Calculations on delta-NbN with r²SCAN+D4 yield a bulk modulus B of 330 GPa. In the lab, it shows a bulk modulus of 348 GPa.
With r²SCAN+D4, we obtain for AlV4S8 in F-43m a magnetic moment of 0.38 Bohr magnetons per atom.